DFT results

According to rSCAN, a freestanding sheet of calcium iodide (CaI2) has a hole effective mass (harmonic mean over directions) of 0.609 m_0. According to PBEsol, trigonal lithium cadmium cobalt fluoride LiCdCoF6 (P-31c, no. 163) (↑↓↑↓ spin stacking of (0001) planes) has a maximum local spin moment of 3.044 μ_B and an E − E(FM start) of -2.41 meV per Co atom. At the MS2 level, cubic Li2AuGa intermetallic (F-43m, no. 216) (10 GPa) shows an atomic volume of 12.9 Å3/atom. Experimentally, Li2AuGa (F-43m) at ambient pressure has a volume of 14.81 Å³/atom (diffraction). At the HSE06@PBE level, orthorhombic ordered Mg0.5Hg0.5F2 (Cmmm, no. 65) (-0.8% biaxial strain parallel to (100)) shows a theoretical E_gap of 4.15 eV. At the PBE level, Sr2ZrRuO6 (I4/m) (+2.4% uniaxial strain along [001], other dimensions held) shows a net magnetization of 0.20 Bohr magnetons per atom. According to PBEsol, tetragonal Zr3Si5C8 (P-4, no. 81) (remark: doubtful: it includes the strain energy of another functional's geometry) has a formation energy of -0.01 eV/atom. At the MACE-MPA-0 (machine-learned potential) level, orthorhombic dimolybdenum carbide shows an atomic volume of 12.4 Å3/atom. At the PBEsol level, rhombohedral Zn7S4Se3 (R3m, no. 160) shows a theoretical E_gap of 1.32 eV. According to HSE06, orthorhombic hafnium orthosilicate (HfSiO4) (Cmmm, no. 65) has a theoretical E_gap of 3.60 eV. Experimentally, HfSiO4 (amorphous) has a band gap of 6.0 eV. According to PBE, cubic calcium osmium hydride Ca2OsH6 (Fm-3m, no. 225) (+1% biaxial strain parallel to (110)) has an energy difference ΔE with respect to the unstrained lattice of 0.840 meV per atom and an average in-plane normal stress (+ tensile, − compressive) of 1.212 GPa. At the PBE level, tetragonal NiCuAl2 intermetallic (P4/mmm, no. 123) (-3% biaxial strain parallel to (110)) shows a lattice constant a of 2.901 Å, a cell length c of 5.796 Å, a crystal density of 6.007 g/cc, an average nearest-neighbor distance of 2.451 Å, a shortest bond length from Cu to its first coordination sphere of 2.505 Å and a longest Cu–X distance (X = first-shell neighbor) of 2.901 Å. At the vdW-DF-cx level, rhombohedral CuAlAsCl (R3m, no. 160) (+2.4% biaxial strain parallel to (0001)) shows a theoretical E_gap of 1.38 eV. According to PBE, Fe2CSe (Pmc21) (on the lattice of Fe2CTe) has a mean density of states in a window of roughly ±0.2 eV centred on EF of 0.778 states/eV per atom, a spin polarisation near the Fermi level of -58.68 % and a maximum local spin moment of 1.486 μ_B. According to PBE, Dy3Fe6Sn2 (Im-3m) has a lattice constant a of 9.225 Å. According to PBE, trigonal MnRuCo2Sn2 intermetallic (P-3m1, no. 164) (in the MnRuCo2Ge2 lattice) has a mean density of states in a window of roughly ±0.2 eV centred on EF of 0.343 states/eV per atom, a spin polarisation near the Fermi level of 80.21 % and a maximum local spin moment of 2.992 μ_B. At the PET-OMAD-S (machine-learned potential) level, HfZr2CN2 (P3m1) shows a formation energy of -1.68 eV/atom.